Calculated properties

Pd6SiC2 [P-6], on the lattice of Ti6SiC2 by LDA -> computed band gap 0.00 eV
Ta-Ni-Zn compound Ta2Ni2Zn3 [C2/m] by PBEsol -> computed band gap 0.00 eV
Ca4Mg4Si3Ge [I4mm] by r²SCAN0 -> computed band gap 1.25 eV
Hf2SnGeO8 [Cmmm] by r²SCAN+rVV10 -> computed band gap 2.60 eV
LiSb3O4Br2 [Amm2], +2% biaxial strain in the (100) plane by DD-RSH-CAM -> computed band gap 3.02 eV
Ni-Nb compound NiNb4 [C2/m] by r2SCAN -> computed band gap 0.00 eV
gadolinium copper oxide GdCu2O4 [I4_1/a] by HSE06 -> computed band gap 0.00 eV
Co3Ge2S2 [R-3m] by HSE06 -> computed band gap 0.00 eV
C6F15P [R-3], at 4.5 GPa by r2SCAN -> computed band gap 5.10 eV
C2P2O6S2 [C2/c], at 6 GPa by r²SCAN+D3(BJ) -> computed band gap 1.97 eV
Pb2FeBiO6 [Fm-3m] by LDA -> computed band gap 0.00 eV
Eu-Mg compound EuMg2 [P6/mmm] by r2SCAN -> computed band gap 0.00 eV
Nb-Cu-Pt compound Nb16CuPt [Cmmm] by HSE06 -> computed band gap 0.00 eV
LiAgNaTaTe4 [P222], on the lattice of LiAgCuTaTe4 by GAM -> computed band gap 0.68 eV
iron gallium carbide Fe2GaC [P6_3/mmc] by PBEsol (remark: not the ground state) -> computed band gap 0.00 eV
Ba2LaSbO6 [Fm-3m] by PBEsol -> computed band gap 4.14 eV
β-InSe [P63/mmc], +3.6% shear strain between [1-100] and [11-20] by evGW@r²SCAN -> computed band gap 1.54 eV; vs expt.: unstrained InSe (P63/mmc): band gap 1.34 eV (single crystal, 17 K, optical absorption edge)
HgGaBr4 [P-1], +1.5% biaxial strain in the (001) plane by rev-vdW-DF2 -> computed band gap 2.15 eV
lead cadmium sulfide Pb4CdS5 [I4/mmm] by HSE06 -> computed band gap 1.20 eV
sodium lanthanum titanate (NaLaTi2O6) [R3] by DD-r²SCANH -> computed band gap 4.05 eV
Mg6Te5Se [C2/m], -3.6% uniaxial strain along [010] by LDA -> computed band gap 0.21 eV
In-Sn compound In5Sn2 [C2/m], +1.5% uniaxial strain along [100] by LDA -> computed band gap 0.00 eV
lutetium copper oxide LuCuO2 [R-3m], -2.4% uniaxial strain along [1-100], other dimensions held by HSE06 -> computed band gap 3.88 eV
diiron nitride (Fe2N) [P-31m] by WC -> computed band gap 0.00 eV
C2H6IP [Pbca] by rVV10 -> computed band gap 2.68 eV
Hf-Mo-Cd compound Hf2MoCd [P4/mmm], on the lattice of Hf2MoIn by PBEsol -> computed band gap 0.00 eV
ZnAs2F12 [P-1], at 3 GPa by HSE06+D3(BJ) -> computed band gap 6.97 eV
Au-Cu compound Au3Cu [P6_3/mmc] by HSE06 -> computed band gap 0.00 eV; vs expt.: Au3Cu (ordered L1_2, Pm-3m): band gap 0 eV (metallic, no gap)
γ-iron, -1.5% uniaxial strain along [110] by r2SCAN -> computed band gap 0.00 eV; vs expt.: unstrained Fe (gamma, Fm-3m): band gap 0 eV (metallic, no gap)
TiIr5 [F-43m], on the lattice of TiCo5 by r2SCAN -> computed band gap 0.00 eV
V-Ni compound V3Ni2 [C2/c] by HSE06 -> computed band gap 0.00 eV
Cu2ZnSnSSe3 [P1] by r²SCAN0 -> computed band gap 1.79 eV; vs expt.: Cu2ZnSn(S0.25Se0.75)4 (alloy, kesterite, I-4): optical gap 1.1 eV (film, solar cell absorber, S/(S+Se) ratio by EDS, external quantum efficiency)